Within LDA, NbWO4 [I-4m2] is found to have an average volume per atom of 10.7 A^3/atom.

cubic ZrP was studied in LDA, where its calculated band gap equals 0.00 eV.

Co3PtSi4 [R3] was studied in PBE (remark: doubtful: it includes the strain energy of another functional's geometry), where its formation enthalpy equals -0.51 eV atom⁻¹.

Within PET-MAD-S 1.6 (machine-learned potential), Ag3Cu3Sn2 [Pmm2] (remark: without LO-TO splitting) is found to have a highest Γ-point phonon frequency of 184 cm-1.

Co3Bi4O6F6 [P1] was studied in PBE+U, where its a equals 7.165 Å, its cell length b equals 7.168 Å and its lattice constant c equals 7.169 Å.

Ba3Ti2SnO9 [Cmmm] was studied in r2SCAN (remark: doubtful), where its harmonic average of the effective mass of holes over crystal directions equals 1.276 m_0.

CdZn3SSe3 [R3m] (under uniaxial strain of +2% in the [1-100] direction, other dimensions fixed) was studied in r2SCAN, where its calculated band gap equals 1.58 eV.

HfZrO4 [Pmmn] was studied in HSE06@PBE, where its calculated direct band gap equals 6.305 eV.

Within r2SCAN+D4, In3SbTe6 [R3m] (remark: doubtful: it includes the strain energy of another functional's geometry) is found to have a formation enthalpy of -0.30 eV atom⁻¹.

LiGaS2 [Pmmm] (keeping the LiAlS2 lattice) was studied in PBEsol, where its minimum optical phonon frequency ω_min at the Γ point (imaginary modes negative) equals -151.7 cm-1.

LaB6 [Pm-3m] was studied in PBEsol, where its bulk modulus B equals 181 GPa. In experiments on it, the bulk modulus is 163.2 GPa (single crystal, 300 K, derived from measured elastic constants, sound velocity).

Within r2SCAN, Hg2SSe [P3m1] is found to have a single-crystal elastic constant C44 of 11.44 GPa, an isotropic Poisson ratio (VRH) of 0.380, a polycrystalline longitudinal sound velocity of 3.068 km/s, a transverse sound velocity vt of the polycrystalline aggregate of 1.348 km/s and a Debye characteristic temperature from elastic data of 149.4 K.

CaFCl [F-43m] was studied in AM05, where its average volume per atom equals 19.6 A^3/atom. As measured, CaFCl (P4/nmm) has a volume of 17.23 Å³/atom (diffraction).

In2GaAlO6 [R3] was studied in PBE+D3, where its me* equals 0.23 m_0.

Within PBE, hcp Co [P6_3/mmc] is found to have an a of 2.488 Å, a lattice constant c of 4.024 Å, a volumetric mass density of 9.072 g/cm^3 and an average nearest-neighbor distance of 2.472 Å. Experimentally, it has a = 2.507, c = 4.069 Å (hcp, 298 K) and a density of 8.9 g/cm³ (α, hcp, 293 K).

Within r2SCAN+D3(BJ)-ATM, InOH [Fddd] is found to have an average volume per atom of 11.8 A^3/atom.

KBiS2 [R-3m] was studied in PBE+D4, where its formation enthalpy equals -0.91 eV atom⁻¹.

In7GaPSb7 [Cm] was studied in PBEsol, where its formation enthalpy equals -0.08 eV atom⁻¹.

GeSi3O8 [C2/m] (+1% biaxial strain in (100), no Poisson relaxation) was studied in rigid-ion Morse (force field), where its energy relative to the unstrained structure equals 3.955 meV atom⁻¹ and its average of the two in-plane principal stresses (tension taken as positive) equals 7.204 GPa.

PbBaZr2O6 [P4/mmm] (uniaxial [100] strain of +2%) was studied in PET-MAD-S 1.6 (machine-learned potential), where its average volume per atom equals 14.8 A^3/atom.

WVSeTe3 [P3m1] was studied in rev-vdW-DF2, where its formation enthalpy equals -0.28 eV atom⁻¹.

A sheet of NiCl2 (+2.4% biaxial strain in its plane) was studied in PBE+U (remark: without LO-TO splitting), where its highest Γ-point phonon frequency equals 273 cm-1.

La2RuVO6 [P4/mmm] (external pressure of 2.5 GPa) was studied in PBE, where its spin polarisation in the vicinity of the Fermi level equals 65.47 %.

Within PBE, antifluorite Rb2S [Fm-3m] is found to have a volumetric mass density of 2.801 g/cm^3, an average nearest-neighbor distance of 3.393 Å, an a of 7.837 Å and a mean Rb-site bond distance (CN = 4) of 3.393 Å. When Rb2S (Fm-3m) is measured, the density is 2.91 g/cm³ (293 K) and a = 7.65 Å (antifluorite).

Within vdW-DF, K2PtH6 [Fm-3m] is found to have a calculated direct band gap of 4.183 eV.

MnFe2Ni9 [P4/mmm] was studied in MEAM (force field), where its bulk modulus B equals 182 GPa.

Within PBEsol, CoPd3Ni2 [Amm2] is found to have an electronic DOS in a window of about ±0.2 eV centered on the Fermi energy of 1.482 states/eV per atom, a spin polarisation in the vicinity of the Fermi level of -78.37 % and a highest spin moment of any atom of 1.993 μB.

Within GFN1-xTB (tight binding), MoWS4 [P-6m2] ((0001) biaxial strain, ε = +2%) (remark: doubtful: it relaxed to a cell whose proportions differ from the given one's by over 8%; without LO-TO splitting) is found to have a highest Γ-point phonon frequency of 431 cm-1.

hcp Ag was studied in SevenNet-0 (machine-learned potential), where its single-crystal elastic constant C44 equals 15.82 GPa, its isotropic Poisson ratio (VRH) equals 0.408, its polycrystalline longitudinal sound velocity equals 3.403 km/s, its transverse sound velocity vt of the polycrystalline aggregate equals 1.340 km/s and its Debye characteristic temperature from elastic data equals 172.2 K. Measurements on Ag (Fm-3m) find a longitudinal speed of sound of 3.63 km/s (ultrasonic) and a transverse speed of sound of 1.59 km/s (polycrystal, 293 K). Measurements on Ag (fcc, Fm-3m) find a Poisson's ratio of 0.367 and a Debye temperature of 225 K.

Within GW (G0W0@PBE), fluorite-type SrCl2 is found to have a calculated direct band gap of 8.082 eV. When SrCl2 (Fm-3m) is measured, the band gap is 7.5 eV.

Within PBEsol, Ga3AlSb3As [Amm2] (remark: doubtful: it includes the strain energy of another functional's geometry) is found to have a formation enthalpy of -0.16 eV atom⁻¹.

Within GFN1-xTB (tight binding), GeSi5N8 [I-4] (external pressure of 8 GPa) is found to have an average volume per atom of 10.3 A^3/atom.